Simulation summary

Task: estimate the PET-OMAD-S+D3(BJ) (machine-learned potential) result for Sb2O3 (space group Pccn).
Answer: average volume per atom 15.3 Å3/atom
Experimentally, it has a volume of 16.50 Å³/atom (diffraction).

Task: estimate the DFT (PBE) result for β-NaS (space group P63/mmc).
Answer: computed band-gap energy 1.26 eV

Task: estimate the DFT (PBE) result for CsLiCrO4 (space group F-43m) (+1.5% biaxial strain in the (111) plane).
Answer: average electron effective mass 3.56 m_e

Task: estimate the MACE-MPA-0 (machine-learned potential) result for NaAuTe (space group P63/mmc) (+1% uniaxial strain along [0001]).
Answer: average volume per atom 28.3 Å3/atom
Measurements on unstrained NaAuTe (P63/mmc) find a volume of 25.54 Å³/atom (diffraction).

Task: estimate the DFT (LDA) result for CdTe (cadmium(II) telluride).
Answer: computed band-gap energy 0.65 eV
In the lab, it shows a band gap of 1.5 eV (bulk).

Task: estimate the DFT (PBE) result for LiMn2S4 (space group Fd-3m, No. 227).
Answer: maximum local spin moment 2.478 Bohr magnetons

Task: estimate the DFT (LDA) result for BaSrTi2O6 (BST 50/50) (space group Fm-3m, No. 225) ((110) biaxial strain, ε = +1.2%).
Answer: strain energy 3.970 meV/atom and mean in-plane stress σ_∥ (positive = tensile) 4.659 GPa

Task: estimate the DFT (LDA) result for TaW3Si3Ge (space group Pmm2).
Answer: mean density of states in a window of roughly ±0.2 eV centred on E_F 0.520 states/eV per atom

Task: estimate the DFT (PBEsol) result for LaYAl2O6 (space group Imm2, No. 44) (sheared by +1.8% between the [001] and [100] axes) (remark: doubtful).
Answer: hole effective mass (harmonic mean over directions) 1.615 m_e

Task: estimate the DFT (PBE) result for Co3PdGeSi3 (space group R3, No. 146).
Answer: mean density of states in a window of roughly ±0.2 eV centred on E_F 0.444 states/eV per atom

Task: estimate the PBE+D3 result for SnGeO4 (space group Cmmm) (+2.4% uniaxial strain along [010], other dimensions held) (remark: without LO-TO splitting).
Answer: highest Γ-point phonon frequency 713 cm^-1

Task: estimate the HSE06@PBE result for Ba2ZrSnO6 (space group P4/mmm, No. 123).
Answer: computed min. direct gap 4.285 eV
Experiment gives BaZr0.5Sn0.5O3 (alloy, Pm-3m) a band gap of 4.2 eV (UV-vis diffuse reflectance at room temperature).

Task: estimate the DFT (PBE) result for a freestanding sheet of GeBiInTe4 (in-plane ε_xx = ε_yy = -1%) (remark: doubtful).
Answer: hole effective mass (harmonic mean over directions) 0.303 m_e

Q: What does DFT (PBE) give for W3Ag (space group P2/m, No. 10) (uniaxial [010] strain of -1%)?
A: The lattice parameter a is 2.705 angstrom, the lattice constant b is 4.506 angstrom, the c-axis length is 5.511 angstrom, the ρ_calc is 16.65 g cm⁻³, the nearest-neighbor distance averaged over all atoms is 2.705 angstrom and the d_min(Ag–first shell) is 2.705 angstrom.

Task: estimate the DFT (PBE) result for HfTi4N5 (space group I4/m) (+2% uniaxial strain along [001]).
Answer: average volume per atom 10.2 Å3/atom

Q: What does HSE03 give for HfTiNi2Sn2 (space group Pmn21, No. 31)?
A: The computed min. direct gap is 0.414 eV.

Q: What does DFT (r2SCAN) give for Zr2SnGeO8 (space group I-42m, No. 121)?
A: The polycrystalline shear modulus in the Voigt-Reuss-Hill approximation is 74.97 GPa, the Young's modulus (Voigt–Reuss–Hill average) is 201.6 GPa, the stiffness matrix element C11 is 397.8 GPa, the stiffness matrix element C12 is 168.0 GPa and the stiffness matrix element C13 is 128.0 GPa.

Task: estimate the DFT (PBE) result for vacancy-ordered double perovskite caesium hexachloroplumbate(IV) (space group Fm-3m, No. 225) (uniaxial [111] strain of +1.5%).
Answer: lattice parameter a 10.86 angstrom, ρ_calc 3.560 g cm⁻³, nearest-neighbor distance averaged over all atoms 2.851 angstrom, d_min(Cl–first shell) 2.574 angstrom, first-shell Cl bond distance (max.) 2.574 angstrom and average lateral strain -0.362 %
When unstrained Cs2PbCl6 (K2PtCl6 type (J1_1), Fm-3m) is measured, a = 10.44 Å.

Q: What does AM05 give for In4PN3 (space group P-43m, No. 215)?
A: The average volume per atom is 18.1 Å3/atom.

Q: What does MACE-MPA-0 (machine-learned potential) give for Zn2ZrTiO6 (space group R-3) (R-3 order with 100% unlike pairs)?
A: The maximum phonon frequency at Γ (simulation cell) is 708.4 cm^-1 and the energy relative to the ordered R3 structure is 6.475 meV/atom.

Q: What does revPBE give for Ga2NP (space group P3m1, No. 156) ((0001) biaxial strain, ε = -1.5%) (remark: doubtful: it includes the strain energy of another functional's geometry)?
A: The strain energy is -0.984 meV/atom.

Q: What does DFT (PBE) give for RuAg (space group Cmmm, No. 65) (at 6 gigapascals)?
A: The mean density of states in a window of roughly ±0.2 eV centred on E_F is 1.275 states/eV per atom, the average band velocity magnitude at E_F is 3.781 10⁵ m/s, the spin polarization P close to the Fermi level is 3.13 % and the maximum local spin moment is 0.428 Bohr magnetons.

Q: What does DFT (LDA) give for AlIn3N4 (space group Cm) (-2.25% biaxial strain in the (010) plane, other dimensions held)?
A: The computed band-gap energy is 0.72 eV.

Task: estimate the DFT (r2SCAN) result for ZrSnGeSi3N8 (space group R3m).
Answer: computed min. direct gap 1.407 eV